Calculated properties

LaMo2Al20 (Fd-3m)
functional: r2SCAN
volume: 16.8 Å³/atom

CuGe2N3 (Cmc2_1), non-spin-polarized
functional: r2SCAN
volume: 11.2 Å³/atom

Be2SiO4 (beryllium silicate) (I-4)
functional: r2SCAN
volume: 8.5 Å³/atom
experiment: Be2SiO4 (R-3): volume 8.82 Å³/atom (diffraction)

MgSc2HfSe6 (C2/m), non-spin-polarized
functional: r²SCAN+rVV10
volume: 23.9 Å³/atom